We ran r2SCAN meta-GGA on a (1 1 2) slab of Nb$_4$NiSi [No. 124] (no spin) and found that its work function φ is 4.09 eV. When HoPdIn [No. 189] is calculated with r2SCAN meta-GGA, the ρ$_{calc}$ is 10.01 g/cm^3, the decomposition energy (negative if stable) is -37 meV/atom and the electronic density of states at the Fermi level N(E$_F$) is 0.75 per eV per atom. When Mo replacing Ta in ZrTaN$_3$ [No. 62] is calculated with a hydrogen-like model (on r2SCAN's band mass) (remark: a hydrogen-like estimate), the E$_C$ − E$_D$ is 0.03 eV and the distance of the deepest charge transition level from the closer band edge is 0.03 eV. When Na$_3$Au$_2$Bi$_3$ [No. 63] is calculated with r2SCAN meta-GGA, the net spin moment is 0.00 μ_B/atom. We ran r2SCAN meta-GGA on a (1 1 0) slab of orthorhombic Ta$_3$N$_5$ and found that its E$_{vac}$ − E$_{VBM}$ is 5.71 eV. In experiments on Ta3N5 (orthorhombic, Cmcm), the ionisation energy is 6.2 eV (nanostructure, UPS). We ran r2SCAN meta-GGA on RuBe$_{16}$Sn$_8$Ge$_7$As$_{32}$ [No. 81] and found that its compression modulus is 72 GPa. We ran r2SCAN, quasi-harmonic to first order on BaTb$_2$MgO$_5$ [No. 62] and found that its mean linear thermal expansion coefficient at 300 K from r2SCAN is 10.2 ppm/°C, its average linear thermal expansion coefficient from 300 to 1000 K calculated with r2SCAN is 11.4 ppm/°C, its average Grüneisen parameter at 300 K (r2SCAN) is 1.67 and its isochoric temperature derivative of pressure at 300 K from r2SCAN is 4.05 MPa/K. We ran r2SCAN+D4 on Ta$_2$NbSe$_2$S$_4$ [No. 8] and found that its enthalpy of formation is -1.14 eV per atom. We ran the study of a defect (r2SCAN, against HSE06's band edges) on Ge on As's site in AuAsO4 [C2/c] and found that its defect formation enthalpy at mid-gap E$_F$ under the growth conditions most favourable to the defect is 2.15 eV. We ran the free ion's multiplets on TbCl2F [C2/c] and found that its effective paramagnetic moment μ$_{eff}$ of the isolated f-electron ion at 300 K is 9.7 μB. When Ba12Ga3O4 [Im-3] is calculated with r2SCAN+rVV10, the enthalpy of formation is -1.34 eV per atom. We ran r2SCAN+rVV10 on NdSI [No. 166] and found that its compression modulus is 25 GPa. When TeBrCl [No. 14] is calculated with HSE06 hybrid DFT, the calculated minimum direct energy gap is 1.15 eV and the bandgap calculated with spin–orbit coupling (SOC) is 1.25 eV. When Cu replacing Y in M'-YTaO$_4$ [No. 13] is calculated with r2SCAN, against HSE06's band edges, the E$_C$ − E$_D$ is 4.94 eV, the acceptor transition level relative to the valence band maximum is 1.49 eV, the distance of the deepest charge transition level from the closer band edge is 2.01 eV, the peak emission energy E$_{em}$ of the defect is 2.93 eV and the defect capture barrier E$_b$ (classical) is 2.91 eV. When SmInS$_3$ [No. 26] is calculated with HSE06 hybrid DFT (remark: 4f levels left out), the calculated minimum direct energy gap is 2.35 eV and the bandgap calculated with spin–orbit coupling (SOC) is 2.20 eV. When a (2 1 1) slab of LuB$_{12}$ [No. 225] is calculated with r2SCAN meta-GGA, the surface formation energy is 3.03 J/m2. When V$_6$CoPd [No. 123] is calculated with r2SCAN meta-GGA, the enthalpy of formation is -0.05 eV per atom. When Bi$_{15}$AlZr$_8$O$_{40}$ [No. 1] is calculated with r2SCANh, the enthalpy of formation is -2.20 eV per atom. We ran r2SCAN meta-GGA on InGaTe [No. 156] and found that its average volume per atom is 27.5 Å3/atom. When Nb$_5$Re [No. 65] is calculated with r2SCAN meta-GGA, the shear modulus μ is 51 GPa and the Young's modulus is 140 GPa. We ran r2SCAN meta-GGA on L11 PtAg [No. 166] and found that its shear modulus μ is 59 GPa and its Young's modulus is 159 GPa. We ran RPBE on a (0 0 1) slab of In$_5$Sn$_6$ [No. 12] (remark: perhaps lowered by a distortion) and found that its surface formation energy is 0.24 J/m2. We ran r2SCAN meta-GGA on calcite-type InBO3 [R-3c] and found that its equilibrium crystal shape (ECS) elongation is 1, its flatness of the Wulff construction is 1.34, its percentage of total facet area from the dominant form in the equilibrium morphology is 75 %, its average surface energy of the equilibrium crystal shape is 0.998 J/m2, its formation energy at a particle size of 5 nm is -2.198 eV per atom and its sphericity of the Wulff shape is 0.88. We ran r2SCAN meta-GGA on Na$_2$O$_2$·8H$_2$O [No. 15] and found that its average volume per atom is 8.0 Å3/atom. When a (1 1 1) slab of L12 FePd$_3$ (sites: 1) is calculated with RPA, on RPBE's structures, the RPA adsorption energy of H is -0.59 eV, the RPA adsorption energy of S is -1.45 eV and the hydrogen adsorption energy minus sulfur adsorption energy within the random-phase approximation (RPA) is 0.86 eV. When the (001) surface of Hf3Pd3Al2 [Cmcm] is calculated with r2SCAN meta-GGA, the surface formation energy is 1.60 J/m2. When a (01$\bar{1}$5) slab of Ga$_2$Ti$_5$N$_3$ [No. 166] is calculated with r2SCAN meta-GGA, the surface formation energy is 1.89 J/m2. When Na replacing Cd in HgCd$_2$Se$_3$ [No. 9] is calculated with the study of a defect (r2SCAN+rVV10, against HSE06's band edges), the defect formation enthalpy at mid-gap E$_F$ under the growth conditions most favourable to the defect is 0.81 eV and the formation energy of the defect on its preferred site (Fermi level at midgap, most favourable chemical potentials) is 0.80 eV. We ran HSE06 hybrid DFT on Cs$_4$CdAs$_{14}$ [No. 14] and found that its calculated minimum direct energy gap is 2.38 eV. We ran r2SCAN meta-GGA on Y$_2$NiAl$_4$Si$_2$ [No. 139] and found that its ρ$_{calc}$ is 4.13 g/cm^3, its decomposition energy (negative if stable) is -19 meV/atom, its E$_{coh}$ per atom is 4.72 eV per atom and its electronic density of states at the Fermi level N(E$_F$) is 0.33 per eV per atom. When Ti$_2$SnN [No. 194] is calculated with r2SCAN, for its lowest face, the surface energy is 1.22 J/m2 and the work function Φ is 3.61 eV. We ran r2SCAN+rVV10 on Sr2RhZn [R3m] and found that its average volume per atom is 31.9 Å3/atom.